First-principles data

| formula | symmetry | system | theory | average volume per atom [Å3/atom] | measured |
|---|---|---|---|---|---|
| ZrMoO4 | I41/amd | - | r2SCAN+rVV10 | 10.4 | - |
| cadmium beryllium telluride CdBeTe2 | Pna2_1 | - | HSE | 28.0 | - |
| Cu2GaAlSeS3 | P1 | - | r²SCAN | 19.2 | - |
| Tm-Zr-Pd compound TmZr2Pd9 | P4/mmm | - | r²SCAN | 16.2 | - |
| Ca-Pt-Zn compound Ca3PtZn2 | Pnma | - | r²SCAN | 25.8 | - |
| potassium hafnium fluoride K2HfF6 | Fm-3m | - | r²SCAN | 17.0 | - |
| Ca8 N1 Nb8 O24 | Pm | spin polarization neglected | r²SCAN | 12.0 | - |
| L11 PdPt | R-3m | - | r²SCAN | 15.1 | - |
| Pd4Cu5Al | C2/m | no spin | r2SCAN+rVV10 | 12.9 | - |
| Er-Al compound Er2Al | Pnma | - | r²SCAN | 25.3 | - |
| Tl2SnSe4 | P21/c | - | r²SCAN | 33.9 | - |
| Br1 Ca1 H1 S1 | P6_3mc | - | r2SCAN+rVV10 | 24.3 | - |
| L10 CoPd | - | - | r²SCAN | 13.1 | - |
| As3 In5 Se3 | P31m | - | r²SCAN | 29.7 | - |
| LiRh | P-6m2 | - | r2SCAN+rVV10 | 13.0 | - |
| Ag1 As1 Cu2 Te4 | I-42m | - | HSE | 28.2 | - |
| weberite-type Ag2NiCrF7 | - | - | r2SCAN+U | 13.1 | - |
| Pd2Sb | Cmc21 | - | LDA | 16.7 | - |
| CrRuP | Pnma | - | r²SCAN | 13.3 | - |
| scandium cadmium nitride Sc3CdN | Pm-3m | - | r²SCAN | 17.7 | - |
| Al1 Ge1 Li1 Se4 | I-4 | - | r²SCAN | 24.9 | - |
| ordered CuAlTe0.5Se1.5 | C2 | - | r²SCAN | 23.0 | - |
| Fe-Zn compound Fe3Zn2 | I4/mmm | - | r²SCAN | 12.6 | - |
| columbite-type MgV2O6 | - | - | r²SCAN | 10.1 | MgV2O6 (C2/m): volume 11.28 Å³/atom (diffraction) |